First-principles data

r2SCAN run on (110) Fe₄Sn₁₂Sr₃Y surface (Pm3̄n, cubic) finished: surface energy γ = 0.6 J/m2
r2SCAN run on Mn₂O₈Si₃ (P1̄, triclinic) finished: G-modulus = 22 GPa, tensile modulus = 60 GPa
PBEsol run on Ga₅MnTi₂ (P4/mmm, tetragonal) finished: bulk elastic modulus = 126 GPa
r2SCAN+rVV10 run on F₅GeISc (Cm, monoclinic) finished: cell volume per atom = 22 A^3/atom
r2SCAN+rVV10 run on Pd2O(SO4) (P-1) (remark: the magnetic order is undecided) finished: maximum atomic magnetic moment μ_max = 0.40 μB, J_s = 0.00 T, magnitude of the spin polarization at the Fermi level = 0.00 %
r2SCAN+rVV10 run on V2SiSe5 (P21/m) finished: formation enthalpy = -0.8 eV per atom
r2SCAN run on C5A3 (C5A3) finished: cell volume per atom = 13 A^3/atom; vs measured: volume = 12.70 Å³/atom (diffraction)
r2SCAN run on LiO₄V₃ (I4₁32, cubic) finished: magnetic moment = 0.0 Bohr magnetons per atom